DFT results

compound, space group, case, theory, atomic volume [A^3/atom], lab value
monoclinic C8H12, "C2/c, no. 15", under 2 GPa, HSE06+D3(BJ), 7.2, "C8H12 (C2/c) at ambient pressure: volume 8.51 Å³/atom (103 K, diffraction)"
rhombohedral ZrHf2N2, "R3m, no. 160", under 2.5 GPa, r²SCAN-L, 13.9, -
tetragonal Ni4Ta3, "I4/mmm, no. 139", -, DFT (r2SCAN), 13.7, -
SiSb2Te4, R3m, R3m order with 30% unlike pairs, rev-vdW-DF2, 30.3, -
rhombohedral CB4Cl6O, "R3m, no. 160", -, PET-OMAD-S+D3(BJ) (machine-learned potential), 20.6, "volume 22.69 Å³/atom (292 K, diffraction)"
Li3LaAs2, P-3m1, -, SevenNet-l3i5 (machine-learned potential), 19.4, -
hexagonal ZnTe, "P6_422, no. 181", -, PBEsol+D3(BJ), 23.9, ZnTe (F-43m): volume 28.22 Å³/atom (diffraction)
hexagonal Mo2WSe6, "P-6m2, no. 187", +3% (0001) biaxial strain, rev-vdW-DF2, 22.2, -